{"compound": "monoclinic Mg2Zn4Se3Te3", "space_group": "Cm, no. 8", "system": "Sb-on-Te substitution (next to 4 Zn), 1/9 substitution", "method": "HSE06", "theoretical largest eigenvalue gap in the neighborhood of the Fermi level [eV]": 1.605, "theoretical occupied-unoccupied gap [eV]": 0.000}
{"compound": "Ag2CdSiS4", "space_group": "Pmn21", "system": "Bi substituting for Si, 1 in 4", "method": "DD-r²SCANH", "theoretical largest eigenvalue gap in the neighborhood of the Fermi level [eV]": 1.283, "theoretical occupied-unoccupied gap [eV]": 1.133, "total magnetization of the cell [Bohr magnetons]": 1, "largest atomic spin magnetic moment [Bohr magnetons]": 0.198, "experimental value": "undoped Ag2CdSiS4 (Pmn21): band gap 2.56 eV (powder, diffuse reflectance)"}